- TiMoSi₄ (titanium molybdenum silicide) (F222), (110) surface, 8.2 Å film: r²SCAN computed VBM–CBM gap 0.0 eV
- FeGa intermetallic (Pm3̄m), (110) surface, 8.1 Å film: DFT-LDA computed VBM–CBM gap 0.0 eV
- 3C-carborundum, (110) surface, 9.3 Å film, hydrogen-capped: HSE06@PBE computed VBM–CBM gap 3.0 eV [observed: bulk SiC (3C, F-43m): band gap = 2.2 eV (298 K)]
- beta-lithium sulphate (P2₁/c): HSE06@PBE computed VBM–CBM gap 8.1 eV
- stishovite (silicon dioxide) (P4₂/mnm), (100) surface, 6.4 Å film: GGA-PBEsol computed VBM–CBM gap 4.5 eV [observed: bulk SiO2 (P42/mnm): optical gap = 8.75 eV (single crystal, 290 K, optical absorption threshold)]
- SnSi₂N₄ (P2₁/m), (010) surface, 7.6 Å film: HSE06@PBE computed VBM–CBM gap 1.1 eV
- NbSiC₂ (P3m1), (112̄0) surface, 8.0 Å film: GGA-PBE computed VBM–CBM gap 0.0 eV
- Ge₃Si₃N₈ (C2): HSE06@PBE computed VBM–CBM gap 4.7 eV
- Ga₂AlAs₃ (gallium aluminum arsenide) (P3m1), (112̄0) surface, 6.1 Å film: DFT-LDA computed VBM–CBM gap 0.3 eV
- L10 iron palladium (P4/mmm), (110) surface, 5.7 Å film: GGA-PBEsol computed VBM–CBM gap 0.0 eV
- Ge2SeTe (P21/m), sheet, 2 layers: LDA (VWN) (remark: doubtful: the cells may differ in a second way, such as a distortion that only some of them made, so their differences needn't come from the stated change) computed VBM–CBM gap 0.4 eV
- Ga₄As₃P (P4̄3m): GGA-PBE computed VBM–CBM gap 0.5 eV [observed: Ga4As3P (alloy, F-43m): band gap = 1.72 eV (film, photoluminescence)]
- ScAl₂InO₆ (scandium aluminum indium oxide) (R3): r²SCAN computed VBM–CBM gap 4.2 eV
- cotunnite-type calcium dihydride (Pnma): DFT-LDA computed VBM–CBM gap 2.7 eV
- bismuth selenide chloride (Pnma), (010) surface, 4.2 Å film: DFT-LDA computed VBM–CBM gap 2.2 eV
- cubic gallium(III) phosphide: DFT-LDA computed VBM–CBM gap 1.4 eV [observed: band gap = 2.3 eV (p-type)]
- β-germanium(IV) nitride, (0001) surface, 4.7 Å film: HSE06@PBE computed VBM–CBM gap 1.3 eV
- Li₃LaBi₂ intermetallic, slab cut parallel to the (101̄0) plane, about 12 Å thick, with Ag for the outermost Li: HSE (remark: doubtful: the step to a band edge, which was taken from another method's bands, may not hold here) computed VBM–CBM gap 0.2 eV
- WSeTe (P6₃mc), atomically thin sheet, 3 layers: HSE03 computed VBM–CBM gap 0.2 eV
- Pb3Sn3S3TeSe2 (Cm): GGA-PBEsol (remark: doubtful: the gap is so narrow that the bands may be crossed or inverted) computed VBM–CBM gap 0.0 eV
- MgZnSSe (R3m): GGA-PBEsol computed VBM–CBM gap 1.6 eV
- PbO (Pmn21), sheet, 2 layers: GLLB-SC computed VBM–CBM gap 3.8 eV [observed: bulk PbO (phase not stated): band gap = 2.8 eV]
- wurtzite GaN (P63mc): RPBE computed VBM–CBM gap 2.1 eV [observed: band gap = 3.36 eV (hexagonal, 300 K)]
- tantalum(V) oxide (Cmmm), (010) surface, 13.1 Å film: r²SCAN computed VBM–CBM gap 1.3 eV [observed: bulk Ta2O5 (Amm2): band gap = 4.0 eV (powder, diffuse reflectance)]